Crystal & Symmetry & Functional & Remark & net spin moment [Bohr magnetons per atom] & experiment \\
\hline
Ca4TiSn3O12 & P-1 & r2SCAN & - & 0.00 & - \\
Ti2NbAu2 & #139 & optB86b-vdW & - & 0.00 & - \\
Be15In2Ge15N32 & #1 & PBEsol & - & 0.00 & - \\
Mg2V5B12 & #166 & PBEsol & - & 0.00 & - \\
Hf3Zr6N & #36 & r2SCAN & - & 0.00 & - \\
monoclinic BaIrO3 & #12 & r2SCAN & the magnetic order is undecided & 0.00 & net moment 0.006 μB/atom (a weak ferromagnet's, saturated only at 20 T, at 5 K) \\
Hf5B6 & #65 & r2SCAN & - & 0.00 & - \\
Cs2Pt3In5 & #166 & r2SCAN+rVV10 & - & 0.00 & - \\
CsRh5IrAl4Te2 & Pmmm & r2SCAN & - & 0.00 & - \\
Ca3YO4 & #221 & r2SCAN & - & 0.00 & - \\
YMg5Zn14O(OH)20F19 & #1 & r2SCAN & - & 0.00 & - \\
LiGdHg7Cd7Te8Se8 & #1 & HSEsol & - & 0.22 & - \\
TiMnFeCo & #216 & r2SCAN & - & 1.26 & - \\
CsRh48Te8 & #99 & r2SCAN+rVV10 & - & 0.00 & - \\
BiPt2Te3 & #164 & r2SCAN & - & 0.00 & - \\
KMg2V4Si8O24 & #10 & r2SCAN & - & 0.00 & - \\
Ba5PtAuAl18 & #2 & r2SCAN & - & 0.00 & - \\
Cu2ZnGe5P8 & #5 & r2SCAN & - & 0.00 & - \\
ordered In0.75Ga0.25N & #121 & HSE06+D3 & - & 0.00 & - \\
Ga9Sb7Se9 & #143 & r2SCAN+D4 & - & 0.00 & - \\
Hf2IrN2 & #139 & r2SCAN & - & 0.00 & - \\
Sc2Sn3Bi & #141 & r2SCAN & - & 0.00 & - \\
Hf9PdZn3Pb & Cmcm & r2SCAN & - & 0.00 & - \\
Sc3Ti3N5 & P21/c & r2SCAN & - & 0.00 & - \\